Computed values

Crystal, Space group, Case, Method, Result, experiment
iron nickel phosphide (FeNiP₄), P2₁, -, r2SCAN+rVV10, volume 13.1 Å³ per atom, -
LiW₂N₄H₃, R3m, -, HSE06, theoretical band gap 1.61 eV, -
SbF₃ (antimony trifluoride), C2, -, DD-r2SCANH with spin-orbit coupling, excess of the least direct gap over the band gap by DD-r2SCANH 0.11 eV, -
Gd2Co3B6, Cmmm, -, r2SCAN, magnetic moment 0.00 μB per atom, -
CsRbBr₄Cl₂, Pmn2₁, -, r2SCAN+rVV10, change of the mean refractive index with pressure 59.68 10⁻³ per GPa; largest stress-optic coefficient 116.43 per TPa; largest acousto-optic figure of merit for longitudinal sound 179 10⁻¹⁵ s³/kg; largest Brillouin figure n⁷p²/ρv 2067.9 10⁻⁹ m² s/kg, -
Li2BiSe2Br, R3m, -, r2SCAN, formation energy -1.12 eV per atom, -
BiSbO₃, P4₁, -, r2SCAN, volume 16.1 Å³ per atom, -
Cu₂ZrSeS₂, Pmma, -, r2SCAN, formation energy -0.95 eV per atom, -
Mg2OsH6, R-3, "gap: HSE06, wavelength: 532, thickness: 500", "an independent-particle absorption spectrum with spin-orbit coupling (PBE, with HSE06's shift)", theoretical height of the onset of absorption above the band gap with spin-orbit coupling 0.43 eV; spread of the onset of absorption between polarisations with spin-orbit coupling 0.03 eV; absorption coefficient at 532 nm with spin-orbit coupling 0.00 per μm; limiting solar efficiency of a film 500 nm thick with spin-orbit coupling 0.0 %; refractive index at 532 nm with spin-orbit coupling 2.31; birefringence at 532 nm with spin-orbit coupling 0.000, -
lanthanum copper germanide (La₃CuGe₂), Pnma, (0 0 1) surface, r2SCAN, work function 3.15 eV, -
LiPt₂ intermetallic, Fd-3m, -, PBEsol, density 13.31 g/cm³; states at Fermi level 0.36 per eV per atom, -
AuCu3-type LuGa₃, -, -, isotropic Eliashberg theory in r2SCAN, superconducting temperature by isotropic Eliashberg theory in r2SCAN 2.2 K, superconducting temperature 2.3 K
ruthenium boride (Ru₅B₇), P-6m2, -, r2SCAN, magnetic moment 0.00 μB per atom, -
rubidium magnesium bismuth telluride (RbMg₂BiTe), I4mm, -, r2SCAN+rVV10, formation energy -0.82 eV per atom, -
LuNiIn₄ intermetallic, Cmcm, -, r2SCAN, volume 21.3 Å³ per atom, -
LiRuGa2, P4/mmm, -, r2SCAN, volume 13.6 Å³ per atom, LiRuGa2 (Fm-3m): volume 14.03 Å³/atom (diffraction)
scandium gallium chloride (ScGaCl₄), P2/c, -, r2SCAN+D4, density 2.64 g/cm³; energy above competing phases 80 meV/atom, -
potassium lithium oxide (KLiO), P6₃/mmc, -, "r2SCAN, harmonic", "lowest optical phonon at Γ (negative if imaginary) by r2SCAN 102 cm⁻¹; highest phonon at Γ without the LO shift by r2SCAN 549 cm⁻¹; lowest phonon among the waves that double the cell (negative if imaginary) by r2SCAN 67 cm⁻¹; most imaginary phonon (negative, or 0 if there is none) by r2SCAN 0 cm⁻¹; top of the phonon spectrum by r2SCAN 593 cm⁻¹; mean phonon frequency by r2SCAN 280 cm⁻¹", -
barium magnesium phosphide (Ba₂MgP₂), Ibam, -, r2SCAN+rVV10, magnetic moment 0.00 μB per atom, -
NbMo₂Al intermetallic, P4₂/mmc, -, r2SCAN+rVV10, "lowest plasma frequency of any direction 2.69 eV; highest plasma frequency of any direction 3.54 eV; root-mean-square Fermi velocity 3.14 10⁵ m/s; resistivity times mean free path 20.4 10⁻¹⁶ Ω m²; resistivity times mean free path, along the best axis 17.1 10⁻¹⁶ Ω m²; resistivity times mean free path, along the worst axis 22.5 10⁻¹⁶ Ω m²", -
CuGaSi2As4, Pc, -, "r2SCAN, averaged at 300 K", mean hole mass 0.58 mₑ, -
Cu3VTe2S2, P-42m, temperature: 300, "Boltzmann equation in PET-OMat, on a structure that the potential relaxed and DFT didn't", share of the lattice thermal conductivity that is tunnelling between modes at 300 K by the Boltzmann equation in a learned potential 3 %; share of the heat-carrying phonons' scattering that is by four-phonon collisions at 300 K by the Boltzmann equation in a learned potential 10 %; free path beyond which half of the heat is carried at 300 K by the Boltzmann equation in a learned potential 77.0 nm, -
neodymium titanium oxide (Nd₄Ti₃O₁₂), R-3, -, PBEsol, formation energy -3.37 eV per atom, -
LiCaFeSb2, P21/c, -, r2SCAN, formation energy -0.56 eV per atom, -